DFT results

We ran DFT (LDA) on trigonal Al1 Cu3 (space group P-3m1) (at 2 GPa) and found that its length of lattice vector a is 2.588 Å, its unit cell dimension c is 8.018 Å, its D_calc is 7.770 g/cm³, its average nearest-neighbour interatomic distance is 2.489 Å and its average nearest-neighbor distance at the 12-coordinate Al site is 2.555 Å.
In experiments on Cs2NaYCl6 (Fm-3m), a = 10.732 Å (X-ray powder diffraction). We ran DFT-PBE on double perovskite Cs₂NaYCl₆ and found that its length of lattice vector a is 10.90 Å, its D_calc is 3.028 g/cm³ and its average nearest-neighbour interatomic distance is 2.900 Å.
As measured, Bi1 Cu1 O1 Se1 (P4/nmm) has a = 3.921, c = 8.913 Å (298 K) and a density of 8.9 g/cm³ (ZrCuSiAs type, 298 K, theoretical density from lattice parameters). We ran DFT-PBEsol on tetragonal Bi1 Cu1 O1 Se1 (space group P4/nmm) and found that its length of lattice vector a is 3.899 Å, its unit cell dimension c is 8.888 Å, its D_calc is 9.034 g/cm³, its average nearest-neighbour interatomic distance is 2.404 Å, its minimum first-shell coordination distance d_min of Se is 2.485 Å and its longest center-to-vertex distance in the Se coordination polyhedron is 2.485 Å.
When GeSiCSn (space group P3m1) is calculated with DFT-PBE, the length of lattice vector a is 3.748 Å, the unit cell dimension c is 6.237 Å, the D_calc is 5.065 g/cm³ and the average nearest-neighbour interatomic distance is 2.117 Å.